First-principles data

Q: What does revTPSS give for InSb?
A: The energy relative to the wurtzite structure is -9.80 meV/atom.

As measured, TiFeO3 (R-3) has a volume of 10.53 Å³/atom (diffraction).
Task: estimate the DFT-LDA result for LiNbO3-type TiFeO3 (remark: not the ground state).
Answer: volume 9.8 Å³ per atom

Task: estimate the GGA-PBEsol result for CsLaSi4 (Pmmm).
Answer: volume 27.1 Å³ per atom

Task: estimate the GGA-PBE result for TiHfSe4 (P-3m1) (on the lattice of TiPtSe4) (remark: doubtful).
Answer: density of states within about 0.2 eV of the Fermi level 0.188 states/eV per atom

Q: What does EAM (force field) give for TaWMo (Fmm2) (-1.6% biaxial strain in the (001) plane)?
A: The energy relative to the unstrained cell is 11.98 meV/atom and the mean in-plane stress, positive in tension is -7.543 GPa.

When LiPt (P-6m2) is measured, a = 2.728, c = 4.226 Å (diffraction).
Task: estimate the GGA-PBE result for LiPt (P-6m2).
Answer: lattice constant a 2.761 Å, density 12.06 g/cm³ and mean distance to the nearest neighbour 2.642 Å

Task: estimate the PET-OMat-S (machine-learned potential) result for PtAl2 (P-3m1) (remark: without LO-TO splitting).
Answer: highest zone-center phonon 386 cm⁻¹

Q: What does GGA-PBE give for Sr2ZrNbO6 (P4/mmm)?
A: The volume is 14.0 Å³ per atom.

Task: estimate the DFT-LDA result for CdZn3S4 (P3m1).
Answer: volume 19.7 Å³ per atom

Task: estimate the PET-OMAD-S (machine-learned potential) result for TaMoC2 (P-3m1).
Answer: lowest optical phonon at the zone centre (negative if imaginary) 145.9 cm⁻¹

Task: estimate the GGA-PBEsol result for Pb2B2O5 (P-1).
Answer: calculated band gap 2.60 eV

Q: What does GGA-PBEsol give for CdAl2Se2Te2 (C2) (-3% biaxial strain in the (001) plane)?
A: The electron effective mass is 0.20 electron masses.

Q: What does rev-vdW-DF2 give for W3MoTe8 (P-6m2) (-2.4% uniaxial strain along [11-20])?
A: The volume is 25.1 Å³ per atom.

Task: estimate the GGA-PBEsol result for Pb4FeRuTa2O12 (I4/mmm) (-3% uniaxial strain along [100], other dimensions held).
Answer: mean distance to the nearest neighbour 2.093 Å, shortest distance from Pb to its first shell of neighbours 2.628 Å and longest distance from Pb to its first shell of neighbours 2.990 Å

Task: estimate the rev-vdW-DF2 result for alpha-SeBr (-0.8% biaxial strain in the (010) plane).
Answer: electron effective mass 0.65 electron masses

Q: What does r²SCAN give for TaW2MoTe8 (Pmm2) (remark: doubtful: it includes the strain energy of another functional's geometry)?
A: The formation energy is -0.21 eV per atom.